First-principles data

PBEsol+D3(BJ) gives Al2Sn2Si2O11 (P-1) (remark: doubtful: it includes the strain energy of another functional's geometry) a heat of formation of -2.31 eV per atom.

r2SCAN+D3(BJ) predicts that ZrSn₂S₅Se (P3m1, trigonal) has a heat of formation of -0.97 eV per atom.

PET-OMat-S+D3(BJ) (machine-learned potential) gives Ca₂Y₂AgAuTe₆ (Amm2, orthorhombic) (biaxially strained by +1% in the (001) plane) a volume of 28.3 A^3/atom.

PBEsol+D3 predicts that Al2B (P-3m1) has a density of states within about 0.2 eV of the Fermi energy of 0.271 states/eV per atom.

HSE06 gives Ba2Ag2SeTeF2 (P4mm) (-1.5% biaxial strain in the (100) plane) a calculated bandgap energy of 2.19 eV.

PET-OMat-S (machine-learned potential) gives CaAgZnSi2 (I-4m2) (+1.5% biaxial strain in the (001) plane) (remark: without LO-TO splitting) a highest optical phonon frequency at Γ of 438 cm-1.

PBEsol gives CuNiGe₄ (R3̄m, rhombohedral) an elastic tensor component C33 of 129.8 GPa, an elastic tensor component C44 of 21.69 GPa, an isotropic Poisson ratio (VRH) of 0.407, a longitudinal sound velocity v_l (polycrystalline) of 4.407 km s⁻¹, a polycrystalline shear wave velocity of 1.747 km s⁻¹ and a Θ_D (elastic) of 234.2 K.

r²SCAN predicts that Fe₂Ni₃Ag (P4/mmm, tetragonal) (remark: doubtful: it relaxed to a cell whose proportions differ from the given one's by over 8%) has a density of states within about 0.2 eV of the Fermi energy of 0.665 states/eV per atom, a spin polarisation in the vicinity of the Fermi level of -58.33 % and a maximum site-projected spin moment of 3.137 Bohr magnetons.

r²SCAN gives Ba₂MgInZn₂Ga₄ (C222, orthorhombic) (biaxially strained by -1% in the (001) plane) a cell length a of 6.406 Å, a cell length b of 11.19 Å, a c-axis length of 6.527 Å, a volumetric mass density of 5.847 g/cm³, an average nearest-neighbor distance of 2.817 Å and a minimum distance from Ba to its nearest neighbors of 3.442 Å.

PBEsol gives Ba2Ca2GaSn (P-1) a volume of 35.5 A^3/atom.

MACE-MPA-0 (machine-learned potential) gives RhPdNi₂Ge₂ (P4mm, tetragonal) a volume of 13.6 A^3/atom.

PBEsol predicts that TiMo (Cmmm, orthorhombic) has a calculated bandgap energy of 0.00 eV.

GW (G₀W₀@HSE06) predicts that CdHg₂ZnTe₄ (P4̄m2, tetragonal) (biaxially strained by -1% in the (110) plane) has a calculated minimum direct energy gap of 0.906 eV.

r²SCAN gives CsRbBr₂ (R3̄m, rhombohedral) (under an applied pressure of 3 GPa) (remark: without LO-TO splitting) a highest optical phonon frequency at Γ of 116 cm-1.

r²SCAN predicts that MgBe₂Te₃ (Cc, monoclinic) has a hole effective mass (harmonic mean over directions) of 0.347 mₑ, an isotropic shear modulus μ (Hill approximation) of 27.45 GPa, a polycrystalline Young's modulus (Hill) of 69.79 GPa, an isotropic Poisson ratio (VRH) of 0.271 and a longitudinal sound velocity v_l (polycrystalline) of 4.399 km s⁻¹.

PBEsol gives MgMn2Hg2Te5 (Imm2) (remark: not the ground state) a heat of formation of -0.17 eV per atom.

r²SCAN gives In₂AlGaSe₄ (I4̄2m, tetragonal) (cell parameters taken from In₂AlGaTe₄) an average nearest-neighbor distance of 2.694 Å and an average distance from the Se site to its 2 nearest neighbors of 2.471 Å.

PET-MAD-S 1.6 (machine-learned potential) predicts that TiV₂Si₆ (C222, orthorhombic) has a volume of 12.8 A^3/atom.

BLYP predicts that Sr3Y4O9 (R3) (remark: doubtful) has a hole effective mass (harmonic mean over directions) of 1.924 mₑ.

Experiment gives unstrained SiC (2H, P63mc) a band gap of 3.3 eV. evGW0@r2SCAN predicts that 2H-SiC (uniaxial strain ∥ [11̄00]: -1.2%) has a calculated bandgap energy of 3.16 eV.

r²SCAN predicts that CdHgZn2S4 (Cm) (at 4 GPa) has a volume of 21.3 A^3/atom.

PET-MAD-S 1.6 (machine-learned potential) gives orthorhombic Cu2GeSe3 (Imm2) (+0.5% biaxial strain in the (001) plane) (remark: without LO-TO splitting) a highest optical phonon frequency at Γ of 260 cm-1.

PBEsol+DMFT predicts that CoAl2Si (P63/mmc) has a max. long-lived d moment (PM state) of 0.074 Bohr magnetons, a maximum equal-time d-shell moment of 1.323 Bohr magnetons and a mass enhancement m*/m of 1.088.

PET-MAD-S 1.6 (machine-learned potential) predicts that RbCl₂F (P4/mmm, tetragonal) (uniaxial strain ∥ [100]: +1%) has a volume of 27.0 A^3/atom.

r²SCAN gives PdMn7 (Fm-3m) (remark: doubtful) a volume of 15.4 A^3/atom.

Experiment gives unstrained GaAs (P63mc) a = 3.989, c = 6.564 Å (powder). Experiment gives unstrained GaAs (cubic, F-43m) a density of 5307 kg/m³ (single crystal). HSE06 predicts that 2H-GaAs (biaxially strained by -3% in the (112̄0) plane) has a cell length a of 3.936 Å, a c-axis length of 6.401 Å, a volumetric mass density of 5.461 g/cm³, an average nearest-neighbor distance of 2.413 Å, a minimum distance from As to its nearest neighbors of 2.413 Å and a longest As bond length in the first coordination shell of 2.440 Å.

PBEsol gives Lu₂WMo (P4mm, tetragonal) a lowest ω_opt(Γ) (< 0 if imaginary) of 67.59 cm-1, a phonon-limited basal-plane resistivity at 300 K of 20.54 uOhm cm, a ρ_c (phonon-limited, 300 K) of 31.38 uOhm cm, a dimensionless electron–phonon coupling λ_el-ph of 0.405 and an electron mean free path (EMFP) at 300 K of 5.489 nm.

PBEsol gives ZrHfNi2Ge4 (P4mm) a heat of formation of -0.63 eV per atom.

PBEsol gives Ba₆InGaO₁₀ (I4̄2m, tetragonal) (biaxially strained by -1.5% in the (001) plane) (remark: without LO-TO splitting) a highest optical phonon frequency at Γ of 620 cm-1.

HSE06+D3(BJ) predicts that AsP7 (P1) (remark: doubtful: it includes the strain energy of another functional's geometry) has an enthalpy of mixing ΔH_mix with respect to pure Cmce phosphorus and Cmce arsenic of 16.28 meV/atom.

PBEsol predicts that Ba₄Mg₂Sb₃As (Cm, monoclinic) has an incompressibility of 34 GPa.

HSE06 predicts that InAlSb2 (R3m) has a calculated minimum direct energy gap of 1.023 eV.